DFT results

At the a model fitted to full electron-phonon transport (PBEsol, on bands fitted to HSE06's, with spin-orbit coupling) level, chalcopyrite CuGaTe₂ (carriers: holes) shows a best power factor with holes, as a mean over directions, by a model fitted to full matrix elements of 36 μW/(cm K²).
At the r2SCAN+rVV10 level, BiHg2TaO3F3 (Pc) shows a contrast of the reflectance between polarisations at 633 nm of 55 points.
At the r2SCAN meta-GGA level, MgAg₂Sn (Fm3̄m, No. 225) shows a density of 7.65 g/cm³, an energy above competing phases of 93 meV/atom, a cohesive energy of 2.71 eV/atom and a states at Fermi level of 0.31 per eV per atom.
At the DFT (PBEsol) level, HfO₂ (Pbcn, No. 60) (compare: structure) shows a volume in PBEsol of 12.15 Å³ per atom and a formation energy in PBEsol of -3.524 eV per atom. Experiment gives HfO2 (P21/c) a volume of 11.53 Å³/atom (diffraction). Experiment gives HfO2 (phase not stated) a formation enthalpy of -273.6 kcal/mol (298.15 K, combustion calorimetry).
At the HSE06+D3 level, TcN (F4̄3m, No. 216) shows a volume of 11.4 Å³ per atom.
At the GW (G0W0@r2SCAN) level, CaB₂O₄ (Pbcn, No. 60) shows a theoretical band gap of 8.48 eV.
According to DFT (PBEsol), Li₂CoZnH₆ (Fm3̄m, No. 225) has a shear modulus of 37 GPa and a Young's modulus of 96 GPa.
According to r2SCAN meta-GGA, Rb₆Bi₂O (R3̄, No. 148) has a magnetic moment of 0.00 μB per atom.
At the r2SCAN meta-GGA level, the (0001) surface of BaMgPt₂O₆ (P3̄1m, No. 162) shows an ionization energy of 2.28 eV.
At the r2SCAN meta-GGA level, ordered Hf₀.₅Zr₀.₅O₂ (I4̄m2, No. 119) shows a formation energy of -3.73 eV per atom.
According to r2SCAN meta-GGA, Sc2NbCo2 (Immm) has a shear modulus of 41 GPa and a Young's modulus of 109 GPa.
At the HSE06+D3 level, Li₂HgGeTe₄ (I4̄2m, No. 121) shows a theoretical band gap of 1.29 eV.
At the HSE06 hybrid DFT level, NaBO₂ (R3̄c, No. 167) shows a theoretical band gap of 6.04 eV.
According to r2SCAN meta-GGA, the (101̄) surface of CoNiSi (C2/m, No. 12) (remark: perhaps lowered by a distortion) has a surface energy of 2.10 J/m².
At the r2SCAN+U level, hexagonal BaCoO₃ (remark: the magnetic order is undecided) shows a largest atomic moment of 0.97 μB, a magnetisation of 0.18 T and a lead of parallel spins over the best other order of 0.0 meV per magnetic atom. Measurements on it find an ordered moment of 0.53 μB (hexagonal, chains of face-sharing CoO6 octahedra, for Co, neutron powder diffraction).
At the r2SCAN+rVV10 level, the (411) surface of CdSb2 (I4122) shows a surface energy of 0.56 J/m².